Simulation summary

Au₃Zn in P-6m2
functional: rMS-RPBEl
average volume per atom: 16 Å3/atom
measured: Au3Zn (Cmce): volume = 16.26 Å³/atom (diffraction)

MoAlB MAB phase
functional: DFT-PBEsol
average volume per atom: 11 Å3/atom
measured: volume = 11.61 Å³/atom (diffraction)

Mg2NiSi in P63/mmc
functional: DFT (LDA)
average volume per atom: 15 Å3/atom

SnGeSSe in Pmn2₁
functional: rev-vdW-DF2
average volume per atom: 24 Å3/atom

AgZnInSe3 in P1
functional: HSE12s
average volume per atom: 26 Å3/atom

Pb3HgSe2Te2 in P3m1
functional: DFT-PBEsol
average volume per atom: 39 Å3/atom

Sc₃Ir₂Zn in P4/mmm
functional: PET-OMAD-S (machine-learned potential)
average volume per atom: 17 Å3/atom

Ni₂Al in Cmc2₁
functional: optB86b-vdW
average volume per atom: 12 Å3/atom

Sc₂Zr₂BiSb in I4mm
functional: PET-OMat-S (machine-learned potential)
average volume per atom: 24 Å3/atom

Ta₄WMo in P4/mmm
functional: DFT-HSE06
average volume per atom: 17 Å3/atom

Rb₃KH₄ in Cmmm
functional: DFT-r2SCAN
average volume per atom: 26 Å3/atom

GeP in C2/m
functional: DFT (LDA)
average volume per atom: 20 Å3/atom

VMo5Ni2 in P-4m2
functional: DFT-PBEsol
average volume per atom: 14 Å3/atom

BeAg₂TiS₄ in I-42m
functional: DFT (LDA)
average volume per atom: 19 Å3/atom

Sr₂Ru₄Ge₂AsP in Amm2, biaxial ε_∥ = +2%, (100) plane
functional: MACE-MPA-0 (machine-learned potential)
average volume per atom: 20 Å3/atom

RhPdO₂ in R-3m, -3% [11-20] uniaxial strain
functional: AM05
average volume per atom: 12 Å3/atom

HgZn4Te5 in R3m
functional: vdW-DF-C09
average volume per atom: 29 Å3/atom

MgHf₃ZrZn in I4/mmm
functional: HSEsol
average volume per atom: 21 Å3/atom

MgZn₃Te₄ in P-4m2
functional: PET-OMAD-S+D3(BJ) (machine-learned potential)
average volume per atom: 28 Å3/atom

Cs₂NbOCl₅ in I4mm
functional: DFT-r2SCAN
average volume per atom: 31 Å3/atom

Y3Sc5O4 in C2
functional: DFT-HSE06
average volume per atom: 17 Å3/atom

CsK₂As in Fm-3m
functional: TM
average volume per atom: 34 Å3/atom

zinc-blende CuBr, external pressure of 2 GPa
functional: DFT-r2SCAN
average volume per atom: 22 Å3/atom
measured: CuBr (F-43m) at ambient pressure: volume = 23.03 Å³/atom (diffraction)

Sr₂AuGe in Amm2
functional: rev-vdW-DF2
average volume per atom: 30 Å3/atom

CuAuSn in I4/mmm, +4.5% uniaxial strain along [110]
functional: AM05
average volume per atom: 18 Å3/atom

Cu2GeS2Te in Imm2, +2% uniaxial strain along [010]
functional: r2SCAN-L
average volume per atom: 21 Å3/atom

GaAlPBi in P-4m2
functional: DFT-PBEsol
average volume per atom: 25 Å3/atom

CO₂ in R-3m, external pressure of 3 GPa
functional: rVV10
average volume per atom: 12 Å3/atom
measured: CO2 (Pa-3) at ambient pressure: volume = 14.82 Å³/atom (150 K, diffraction)

HfZn₅ in Cmmm
functional: HSE12s
average volume per atom: 16 Å3/atom

AgIn₃As₂Te₂ in P-4m2
functional: PET-OMAD-S (machine-learned potential)
average volume per atom: 31 Å3/atom

CuNbO₃ in C2/m, biaxial ε_∥ = +2%, (001) plane
functional: DFT-r2SCAN
average volume per atom: 14 Å3/atom
measured: unstrained CuNbO3 (C2/m): volume = 13.54 Å³/atom (diffraction)

AlBN₂ in R3m
functional: PET-OMat-S (machine-learned potential)
average volume per atom: 8 Å3/atom